Computed values

ε-Ti2N in P42/mnm, (001) surface, 6.0 Å film
functional: PBEsol
electron work function: 3.19 eV

monoclinic Nb2W3Mo2(100) surface in C2/m, 9.9 Å film
functional: LDA
electron work function: 4.13 eV

Pb, (001) film, about 7 Å thick, with Sb for the outermost Pb
functional: PBE
electron work function: 4.79 eV

hcp cobalt metal(0001) surface in P6_3/mmc, 5.9 Å film
functional: PBEsol
electron work function: 5.15 eV
experimental value: work function = 5.2 eV (single crystal, (0001) face, angle-resolved photoemission)

TaWS4, La_Ta in a sheet, 1 in 6
functional: RPBE
electron work function: 5.69 eV

hexagonal Mo2Ni3P(10-10) surface in P6_3/mmc, 4.1 Å film
functional: LDA
electron work function: 4.80 eV

GeSiP2, Se substituting for P (site 5 of 6) in a sheet, 16.7% Se
functional: PBE
remark: doubtful
electron work function: 4.10 eV

orthorhombic HfTiN(010) surface in Cmmm, 11.2 Å film
functional: PBEsol
electron work function: 3.64 eV

HfSn2, (0001) thin film, about 13 Å thick, with Pb for the outermost Sn
functional: PBE
electron work function: 3.92 eV

rhombohedral NiAgAl2(11-20) surface in R-3m, 4.2 Å film
functional: WC
electron work function: 4.19 eV

PtPdSi in P-62m, (10-10) surface, 22.2 Å film
functional: PBEsol
electron work function: 4.96 eV

tetragonal ditantalum silicide(101) surface in I4/mcm, 9.7 Å film
functional: PBEsol
electron work function: 4.08 eV

orthorhombic Ga2AsCl(010) surface in Pmn2_1, 8.4 Å film
functional: PBEsol
remark: doubtful: the cell's symmetry or starting geometry may have kept it from a lower structure
electron work function: 5.44 eV

ZrWC2 in P-6m2, (11-20) surface, 4.6 Å film
functional: PBEsol
electron work function: 3.66 eV

orthorhombic Mg2LaNi(001) surface in Cmcm, 4.1 Å film
functional: PBEsol
electron work function: 3.26 eV

AsP in R3m, (11-20) surface, 16.3 Å film
functional: PBEsol
electron work function: 4.86 eV

cubic MoNiSi(110) surface in F-43m, 5.9 Å film
functional: BLYP
electron work function: 4.10 eV

nickel diarsenide, (111) thin film, about 10 Å thick
functional: PBEsol
electron work function: 4.81 eV

tetragonal RuCoAl2(110) surface in P4/mmm, 10.3 Å film
functional: LDA
electron work function: 5.06 eV

PtCuSn2, (10-10) thin film, about 11 Å thick, with Ge for the outermost Sn
functional: PBE
electron work function: 4.51 eV

zirconium(III) nitride, (10-10) thin film, about 8 Å thick, with C for the outermost N
functional: PBE
electron work function: 4.56 eV

tetragonal molybdenum mononitride(101) surface in I4/mmm, 11.0 Å film
functional: PBE
electron work function: 4.51 eV
experimental value: MoN (phase not stated): work function = 5.33 eV (capacitor top electrode material)

Ta2NbGe4Si2, (001) thin film, about 13 Å thick (on the ordered crystal's own axes), with Ti for the outermost Ge
functional: PBEsol
electron work function: 4.88 eV

CuSeS in Pca21, (100) surface, 6.0 Å film
functional: PBE
electron work function: 5.29 eV

aluminium diboride, (11-20) thin film, about 8 Å thick
functional: PBEsol
electron work function: 4.90 eV

orthorhombic Fe3CoB2(110) surface in Fmm2, 5.4 Å film
functional: LDA
electron work function: 4.38 eV

cubic palladium diselenide(001) surface, 6.2 Å film
functional: PBEsol
electron work function: 5.15 eV
experimental value: PdSe2 (puckered pentagonal layered, Pbca): work function = 4.88 eV (film, 20 layers, Kelvin probe force microscopy)

hexagonal NiSe in P63/mmc, (10-10) surface, 9.5 Å film
functional: r2SCAN
electron work function: 5.21 eV

Mo3TlSe3 in P63/m, (0001) surface, 8.9 Å film
functional: PBEsol
electron work function: 4.42 eV

orthorhombic CuSn4(110) surface in Ccce, 11.1 Å film
functional: PBE+D3
electron work function: 4.03 eV

monoclinic ordered Ta0.5Nb0.5W(001) surface in C2/c, 4.6 Å film
functional: PBE
electron work function: 4.53 eV

LaNi2P2 in I4/mmm, (100) surface, 4.0 Å film
functional: r2SCAN
electron work function: 3.43 eV